DFT results

Q: What does TM give for Hf4RhZn (P4/mmm) (+1% isotropic strain within the (001) plane)?
A: The density of states within about 0.2 eV of the Fermi energy is 0.610 states/eV per atom, the energy difference ΔE with respect to the unstrained lattice is 1.998 meV per atom and the mean biaxial stress (tension positive) is 1.947 GPa.

Task: estimate the HSE result for MgPb2ZnSe4 (P-42m).
Answer: electron effective mass 0.30 m₀

Task: estimate the HSE06+D3(BJ) result for InGa7Se6S2 (P3m1) (at 1.5 GPa).
Answer: computed bandgap 1.78 eV

Q: What does vdW-DF give for AgAlO2 (I-42d)?
A: The V/N is 13.7 Å³ per atom.
Experiment gives AgAlO2 (P63/mmc) a volume of 11.09 Å³/atom (diffraction).

Task: estimate the GGA-PBEsol result for Ga6AlN7 (I-4m2) (remark: without LO-TO splitting).
Answer: highest phonon wavenumber at q = 0 (without LO–TO splitting) 767 cm^-1

Q: What does GGA-PBEsol give for Lu2B (Fm-3m)?
A: The E_f is 0.00 eV per atom.

Task: estimate the r2SCAN+rVV10 result for CsCl-type CoFe (+1.2% isotropic strain within the (110) plane).
Answer: density of states within about 0.2 eV of the Fermi energy 0.328 states/eV per atom, average Fermi velocity 6.800 10⁵ m/s, spin polarization near the Fermi level -21.20 %, largest atomic spin magnetic moment 3.107 μB, energy difference ΔE with respect to the unstrained lattice 4.149 meV per atom and mean biaxial stress (tension positive) 4.883 GPa
As measured, unstrained Fe0.5Co0.5 (B2, Pm-3m) has an ordered moment of 3 μB (for Fe, ordered alloy, approximate value, polarised neutron diffraction).

Task: estimate the r2SCAN+rVV10 result for Zr2Mo3Ir (R-3m).
Answer: E_f -0.34 eV per atom

Task: estimate the GGA-PBEsol result for In3AlP3As (Amm2).
Answer: E_f -0.28 eV per atom

Task: estimate the PET-MAD-S 1.6 (machine-learned potential) result for V2MoPd (P4/mmm).
Answer: elastic stiffness coefficient c44 94.43 GPa, polycrystalline Poisson's ratio ν (Hill average) 0.310, longitudinal sound velocity vl (polycrystalline) 5.791 km s⁻¹, transverse elastic wave velocity in the polycrystal 3.039 km s⁻¹ and ΘD (elastic) 417.0 K

Task: estimate the LDA result for Nb3Te2 (I4/mmm) (-1% isotropic strain within the (001) plane).
Answer: density of states within about 0.2 eV of the Fermi energy 0.489 states/eV per atom

Q: What does GGA-PBEsol give for vacancy-ordered double perovskite Cs2HfCl6?
A: The computed minimum vertical band gap is 4.104 eV.
Experimentally, it has an optical gap of 5.6 eV (powder, photoluminescence excitation maximum of the intrinsic 375 nm emission).